Ir2Rh2Cu (space group Cm, no. 8) was studied in r²SCAN+D3(BJ), where its density of states within about 0.4 eV of the Fermi energy equals 0.990 states/eV per atom.
InGaO3 (space group Cmc21, no. 36) (+1.5% uniaxial strain parallel to [100]) was studied in r²SCAN+D3(BJ), where its unit-cell edge length a equals 3.308 Å, its unit cell dimension b equals 14.53 Å, its c-axis length equals 5.119 Å, its density equals 6.278 g/cm³, its mean nearest-neighbour distance equals 1.913 Å and its smallest first-neighbour distance of gallium equals 1.809 Å.
Mg2AgAlSe4 (space group I-42m) (+2.4% biaxial strain in the (001) plane) was studied in DFT (PBEsol) (remark: without LO-TO splitting), where its top zone-centre optical mode equals 346 1/cm.
Within HSEsol, La2PdPt (space group Amm2, no. 38) (using the La2PdCu cell parameters) is found to have a computed energy gap of 0.0 eV.
GaAl5PAs5 (space group P3m1) (+1.2% biaxial strain in the (0001) plane) was studied in DFT (PBEsol) (remark: doubtful), where its static ε_r equals 12.
PtNi5 (space group P-6m2, no. 187) (+1.5% biaxial strain parallel to (0001)) was studied in DFT-LDA, where its average volume per atom equals 11 Å³ per atom.
Within HSE06+D3, Be2F3I (space group Cm, no. 8) is found to have a minimum optical phonon frequency ω_min at the Γ point (imaginary modes negative) of 39.26 1/cm.
zinc-blende GaN (space group F-43m) (+2.25% uniaxial strain along [111]) was studied in WC, where its E_strain equals 6.370 meV atom⁻¹ and its axial stress under uniaxial loading (tensile positive) equals 7.919 GPa.
Ga3B2As4Sb (space group R3m, no. 160) was studied in HSEsol, where its computed energy gap equals 0.0 eV.
Within DFT (PBEsol), LaAg2GeSi (space group I4mm, no. 107) is found to have an elastic constant C33 of 159.5 GPa, an elastic constant C44 of 70.52 GPa, a Voigt-Reuss-Hill Poisson ratio ν_VRH of 0.264, a v_L (polycrystal) of 4.760 km s⁻¹, a v_t (polycrystal) of 2.696 km s⁻¹ and a Θ_D (elastic) of 330.9 K.
Measurements on Fe3Ga (Fm-3m) at ambient pressure find an ordered moment of 1.7 μB (for Fe). Within DFT (r2SCAN), D03 Fe3Ga (space group Fm-3m) (at 4 GPa) is found to have a density of states within about 0.2 eV of the Fermi energy of 0.940 states/eV per atom, an average band velocity magnitude at E_F of 2.943 10⁵ m/s, a spin polarisation of the electronic states near the Fermi level of -64.90 % and a largest local magnetic moment (spin contribution) of 2.681 Bohr magnetons.
Sr2CdAu (space group Amm2, no. 38) (using the Sr2MgAu cell parameters) was studied in HSEsol, where its density of states within about 0.2 eV of the Fermi energy equals 0.610 states/eV per atom and its average band velocity magnitude at E_F equals 4.684 10⁵ m/s.